We ran DFT-r2SCAN on K2AgCuF6 in P4/mbm and found that its maximum on-site magnetic moment is 0.72 μB, its Js is 0.00 T, its Fermi-level spin polarization magnitude is 0.0 % and its FM stabilisation energy against the most favourable competing order is -18 meV per magnetic atom. When MnSn(BO3)2 in R-3 is calculated with r2SCAN+U, the maximum on-site magnetic moment is 4.33 μB, the Js is 0.00 T and the FM stabilisation energy against the most favourable competing order is -1.1 meV per magnetic atom. In the lab, it shows a saturation moment per atom of 0.502 μB (powder, in a saturating field, 1.8 K, saturation magnetization in fields up to 14 T). When EuAgAs in P6_3/mmc, #194 is calculated with DFT-r2SCAN, the maximum on-site magnetic moment is 6.88 μB, the Js is 1.15 T, the Fermi-level spin polarization magnitude is 100 % and the FM stabilisation energy against the most favourable competing order is 7 meV per magnetic atom. When EuAgAs (P63/mmc) is measured, the saturation moment per atom is 2.25 μB (single crystal, in a saturating field, along c, 2 K, dc magnetization at 9 T). When V2O(PO4) in Fddd, #70 is calculated with DFT-PBE, the maximum on-site magnetic moment is 1.71 μB, the Js is 0.00 T, the Fermi-level spin polarization magnitude is 0.0 % and the FM stabilisation energy against the most favourable competing order is -37 meV per magnetic atom. In the lab, V2O(PO4) (C2/c) shows an ordered moment of 1.4 μB (single crystal, for V, 4 K, single-crystal neutron diffraction). In the lab, VP0.5O2.5 (alloy, C2/c) shows a saturation moment per atom of 0.0675 μB (2 K, magnetisation). When Tl2MgNiCl6 in P-3m1, #164 is calculated with r2SCAN+rVV10, the maximum on-site magnetic moment is 1.58 μB, the Js is 0.00 T and the FM stabilisation energy against the most favourable competing order is -4 meV per magnetic atom. When Cs6FeMo2O10 in P1, #1 is calculated with r2SCAN+U, the maximum on-site magnetic moment is 3.09 μB, the Js is 0.00 T and the FM stabilisation energy against the most favourable competing order is -160 meV per magnetic atom. When Pt2RhO4 in P4_2/mmc, #131 is calculated with DFT-r2SCAN (remark: the magnetic order is undecided), the maximum on-site magnetic moment is 0.51 μB, the Js is 0.00 T, the Fermi-level spin polarization magnitude is 0.0 % and the FM stabilisation energy against the most favourable competing order is -1.1 meV per magnetic atom. When NaV4O5 in Cm is calculated with r2SCAN+U, the maximum on-site magnetic moment is 2.18 μB, the Js is 0.00 T, the Fermi-level spin polarization magnitude is 0.0 % and the FM stabilisation energy against the most favourable competing order is -205 meV per magnetic atom. When Eu2GaAl3 in R-3m, #166 is calculated with DFT-r2SCAN, the maximum on-site magnetic moment is 6.84 μB, the Js is 0.00 T, the Fermi-level spin polarization magnitude is 0.0 % and the FM stabilisation energy against the most favourable competing order is -7 meV per magnetic atom. We ran r2SCAN+rVV10 on O3-KCrS2 (remark: the magnetic order is undecided) and found that its maximum on-site magnetic moment is 2.83 μB, its Js is 0.43 T and its FM stabilisation energy against the most favourable competing order is 0.0 meV per magnetic atom. When it is measured, the ordered moment is 3.04 μB (for Cr, by neutron scattering). When Na5CrCl8 in Cmmm, #65 is calculated with r2SCAN+U+rVV10 (remark: the magnetic order is undecided), the maximum on-site magnetic moment is 2.76 μB, the Js is 0.11 T and the FM stabilisation energy against the most favourable competing order is 0.0 meV per magnetic atom. We ran r2SCAN+U on Cs3CoO3(O2) in C2/m, #12 and found that its maximum on-site magnetic moment is 2.84 μB and its Js is 0.05 T. We ran DFT-r2SCAN on KBaMn4As4 in P4/mmm and found that its maximum on-site magnetic moment is 3.84 μB, its Js is 0.00 T, its Fermi-level spin polarization magnitude is 0.0 % and its FM stabilisation energy against the most favourable competing order is -326 meV per magnetic atom. We ran DFT-PBE on Tl2NiMnO6 in Fm-3m and found that its maximum on-site magnetic moment is 2.44 μB, its Js is 0.39 T, its Fermi-level spin polarization magnitude is 39 % and its FM stabilisation energy against the most favourable competing order is 2 meV per magnetic atom. We ran DFT-PBE on TiNb3S6 in P6_322, #182 and found that its maximum on-site magnetic moment is 0.72 μB, its Js is 0.07 T, its Fermi-level spin polarization magnitude is 98 % and its FM stabilisation energy against the most favourable competing order is 17 meV per magnetic atom. We ran DFT-r2SCAN on Ba2MnTiO6 in R-3m and found that its maximum on-site magnetic moment is 2.51 μB, its Js is 0.00 T and its FM stabilisation energy against the most favourable competing order is -11 meV per magnetic atom. We ran r2SCAN+D4 on hexagonal Ag2O (remark: the magnetic order is undecided) and found that its maximum on-site magnetic moment is 0.24 μB, its Js is 0.10 T, its Fermi-level spin polarization magnitude is 43 % and its FM stabilisation energy against the most favourable competing order is 3 meV per magnetic atom. When KRuO2F in I4_1/a, #88 is calculated with DFT-r2SCAN, the maximum on-site magnetic moment is 0.85 μB, the Js is 0.00 T and the FM stabilisation energy against the most favourable competing order is -72.5 meV per magnetic atom. When CoAl2CrO6 in R3, #146 is calculated with DFT-PBE, the maximum on-site magnetic moment is 2.26 μB, the Js is 0.00 T and the FM stabilisation energy against the most favourable competing order is -10 meV per magnetic atom. When Rb2CrCl5 in P4/mmm, #123 is calculated with r2SCAN+U, the maximum on-site magnetic moment is 2.74 μB, the Js is 0.00 T and the FM stabilisation energy against the most favourable competing order is -14 meV per magnetic atom. When Na2Fe3As4 in Ibam, #72 is calculated with DFT-r2SCAN (remark: the magnetic order is undecided), the maximum on-site magnetic moment is 2.89 μB, the Js is 0.23 T, the Fermi-level spin polarization magnitude is 41 % and the FM stabilisation energy against the most favourable competing order is -133 meV per magnetic atom. We ran r2SCAN+rVV10 on NaNiMnO4 in P-1 (remark: the magnetic order is undecided) and found that its maximum on-site magnetic moment is 2.47 μB, its Js is 0.30 T and its FM stabilisation energy against the most favourable competing order is -50 meV per magnetic atom. When Cs2Ag2CrS4 in Ibam is calculated with r2SCAN+rVV10, the maximum on-site magnetic moment is 1.87 μB, the Js is 0.00 T and the FM stabilisation energy against the most favourable competing order is -2.6 meV per magnetic atom. We ran DFT-r2SCAN on GdPd7B2 in C222, #21 (remark: the magnetic order is undecided) and found that its maximum on-site magnetic moment is 7.01 μB, its Js is 0.00 T, its Fermi-level spin polarization magnitude is 0.0 % and its FM stabilisation energy against the most favourable competing order is -1 meV per magnetic atom. We ran DFT-HSE06 on Tl2FeVS4 in P4222 and found that its maximum on-site magnetic moment is 3.45 μB, its Js is 0.00 T and its FM stabilisation energy against the most favourable competing order is -2 meV per magnetic atom. We ran r2SCAN+U on AgMoF8 in P6_3, #173 and found that its maximum on-site magnetic moment is 0.37 μB, its Js is 0.00 T and its FM stabilisation energy against the most favourable competing order is -48 meV per magnetic atom. When Zn2Mn3O8 in R-3m, #166 is calculated with DFT-PBE, the maximum on-site magnetic moment is 2.40 μB, the Js is 0.00 T and the FM stabilisation energy against the most favourable competing order is -2 meV per magnetic atom. When Eu4Bi2O in I4/mmm, #139 is calculated with DFT-r2SCAN (remark: the magnetic order is undecided), the maximum on-site magnetic moment is 6.84 μB, the Js is 1.58 T, the Fermi-level spin polarization magnitude is 100 % and the FM stabilisation energy against the most favourable competing order is 2 meV per magnetic atom. When VO2 in P21 is calculated with r2SCAN+U, the maximum on-site magnetic moment is 0.96 μB, the Js is 0.40 T and the FM stabilisation energy against the most favourable competing order is 17.3 meV per magnetic atom. When ZnMo2O4 in Fd-3m is calculated with r2SCAN+U, the maximum on-site magnetic moment is 1.73 μB, the Js is 0.00 T and the FM stabilisation energy against the most favourable competing order is -226 meV per magnetic atom. We ran DFT-r2SCAN on LaSi in Cmcm, #63 and found that its maximum on-site magnetic moment is 0.16 μB, its Js is 0.00 T, its Fermi-level spin polarization magnitude is 0.0 % and its FM stabilisation energy against the most favourable competing order is -13.9 meV per magnetic atom. We ran DFT-PBE on CrTiO4 in P2/c, #13 and found that its maximum on-site magnetic moment is 1.66 μB, its Js is 0.39 T, its Fermi-level spin polarization magnitude is 100 % and its FM stabilisation energy against the most favourable competing order is 31 meV per magnetic atom.